Within SCAN, W3TaB4 (Amm2) (+3% biaxial strain in the (100) plane) is found to have an electronic density of states near the Fermi level (within about 0.2 eV) of 0.331 states/eV per atom.
LiO2 (P42/mnm) was studied in r2SCAN meta-GGA, where its average volume per atom equals 10 Å³ per atom. Measurements on LiO2 (Fm-3m) find a volume of 8.59 Å³/atom (diffraction).
tetragonal YRh$_{2}$P$_{2}$ (P4/nmm) (+1% [001] uniaxial strain) was studied in r2SCAN meta-GGA, where its a equals 4.084 angstrom, its unit-cell edge length c equals 9.550 angstrom, its crystallographic density D$_{x}$ equals 7.435 g/cc, its avg. NN distance r$_{NN}$ equals 2.502 angstrom, its min. P–1NN distance equals 2.317 angstrom and its maximum distance from P to its first-shell neighbors equals 2.441 angstrom.
Within WC, SnCdSSe (P2/m) (-0.8% biaxial strain in the (001) plane) is found to have a theoretical band gap of 0.0 eV.